First-principles data

## Hf15AuC8N8 [P1], (001) surface
r2SCAN results
surface energy σ: 2.0 J/m^2

## tetragonal Pb3O4
r2SCAN+rVV10 results
V/N: 18 Å³ per atom
lab value: volume 18.20 Å³/atom (293 K, diffraction)

## MgZn15Ge16P32 [I-4]
r2SCAN results
crystallographic density D_x: 4.09 g cm⁻³
signed distance to the hull of all other phases (positive above): 2 meV/atom
crystal binding energy relative to isolated atoms: 3.33 eV per atom

## KAlMo2O8 [P-3m1]
HSE06 results
calculated E_g: 5.4 eV